{"formula": "Ga2SbAs", "sg": "P-4m2", "case": "(3+3) SL", "xc": "PET-OMAD-S (machine-learned potential)", "Debye characteristic temperature from elastic data [K]": 265.9}
{"formula": "B1 CsCl", "xc": "PBEsol", "static dielectric constant κ": 6.0, "experiment": "CsCl (Pm-3m): static permittivity 7.2 (infrared reflectivity oscillator fit)"}
{"formula": "Ag2CuAuPd2Sn2", "sg": "Pm", "case": "1 + 1 superlattice", "xc": "MACE-MPA-0 (machine-learned potential)", "remark": "doubtful: it relaxed to a cell whose proportions differ from the given one's by over 8%", "K0 [GPa]": 95}
{"formula": "cubic Rb2Se", "xc": "r²SCAN", "average volume per atom [Å3/atom]": 43.4, "experiment": "volume 42.97 Å³/atom (diffraction)"}
{"formula": "InBr", "sg": "Cmcm", "xc": "LDA", "directional harmonic mean hole mass ⟨1/mh*⟩⁻¹ [mₑ]": 0.241}
{"formula": "SnZnTe2", "case": "two-dimensional structure, 2L, θ = 180°, Te atop Te", "xc": "r2SCAN+D3(BJ)", "remark": "doubtful", "E_vac − E_VBM [eV]": 5.89}
{"formula": "MgZnSnSiO6", "sg": "R3", "case": "1 + 1 superlattice", "xc": "MACE-MPA-0 (machine-learned potential)", "average volume per atom [Å3/atom]": 10.1}
{"formula": "TiVSiGe", "sg": "Pmmn", "case": "(1+1) SL", "xc": "r²SCAN", "mass density [g/cc]": 5.766, "average distance from each atom to its closest neighbor [Å]": 2.520, "cell parameter a [Å]": 3.509, "length of lattice vector b [Å]": 4.424, "c [Å]": 7.404, "average distance from Si to its 12 nearest neighbors [Å]": 2.723}